Simulation summary

1. Hf2 O8 Sr2 Zr1 in C2/m: DFT-PBEsol static dielectric constant 15.6
2. Ge1 Si2 Zr1 in I4/mmm: MS-PBEl density of states within about 0.2 eV of the Fermi level 0.512 states/eV per atom, mean Fermi velocity 5.654 10⁵ m/s
3. Ba2Cd2Au4ZnHg in C222: DFT-PBEsol lowest optical phonon at the zone centre (negative if imaginary) 23.84 cm⁻¹
4. Al1 C2 Se1 Ti4 in P-6m2, in the unit cell of Ti4GaC2Se: DFT-r2SCAN resistivity from phonons at 300 K (in the basal plane) 13.81 μΩ cm, resistivity from phonons at 300 K (along c) 29.37 μΩ cm, electron-phonon coupling constant λ 0.128, electrons' mean free path at 300 K 16.76 nm
5. As1 Na3 S4 in Pmn2_1, in the unit cell of Ag3AsS4: DFT-r2SCAN lowest optical phonon at the zone centre (negative if imaginary) 53.19 cm⁻¹
6. SnHfO3 in R3m: SevenNet-0 (machine-learned potential) elastic Debye temperature 320.0 K
7. Al1 Ga1 In2 Sb4 in P3m1: DFT-r2SCAN lowest optical phonon at the zone centre (negative if imaginary) 30.52 cm⁻¹
8. Ag2 Cs1 Rb1 Se2 in P4mm, in the unit cell of CsRbNa2Se2: DD-RSH-CAM computed smallest direct gap 2.090 eV
9. Al1 Co3 W2 in Cmmm: DFT-r2SCAN longest distance from Al to its first shell of neighbours 2.705 Å
10. Al4 C4 Si1 in P6_3mc, under biaxial strain of -0.75% in the (0001) plane: DFT-PBEsol computed smallest direct gap 1.708 eV [experiment: unstrained Al4 C4 Si1 (hexagonal wurtzite-type Al4 C4 Si1, P63mc): smallest direct gap = 3.2 eV (phase modulated spectroscopic ellipsometry)]
11. Au2 Cu2 Mg2 Sc1 Zr1 in P-4m2: PET-OMat-S (machine-learned potential) lowest optical phonon at the zone centre (negative if imaginary) 34.08 cm⁻¹
12. Cs1 H2 Rb1 in R3m: PBEsol+D4 static dielectric constant 7.9
13. Au2 K1 P1 Se4 in I222, under 6 GPa: BEEF-vdW volume 24.2 Å³/atom
14. Al2 B1 P3 in P3m1, uniaxially strained by +1% along [0001]: WC computed band gap 0.80 eV
15. MgPb2S3 in P3m1: DFT-PBEsol computed smallest direct gap 1.412 eV
16. Ag1 La1 Y4 in P4/mmm: DFT-HSE06 lowest optical phonon at the zone centre (negative if imaginary) 43.95 cm⁻¹
17. Co1 Ge2 in I4/mcm: DFT-HSE06 computed band gap 0.00 eV [experiment: Co1 Ge2 (phase not stated): band gap = 0 eV (metallic, no gap)]
18. Ti3Mo5 in Fmmm: PET-MAD-S 1.6 (machine-learned potential) (remark: without LO-TO splitting) highest zone-center phonon 301 cm-1
19. F6 Rb1 Ta1 in Fm-3m: DFT (LDA) volume 23.8 Å³/atom
20. BaScAuTe3 in Cmcm: DFT-PBEsol lowest optical phonon at the zone centre (negative if imaginary) -30.93 cm⁻¹
21. HfTiN2O in I4mm, -0.8% biaxial strain in the (110) plane: HSE12 computed smallest direct gap 2.809 eV
22. Hf2 Li1 Ti1 in P4/mmm: DFT-r2SCAN volume 19.9 Å³/atom
23. Mn2 N1 in P6_3/mmc: DFT-HSE06 (remark: without LO-TO splitting) highest zone-center phonon 637 cm-1
24. Au2 Ge1 Hg1 Te4 in I-42m, uniaxially strained by +1% along [100]: PET-MAD-S 1.6 (machine-learned potential) (remark: without LO-TO splitting) highest zone-center phonon 201 cm-1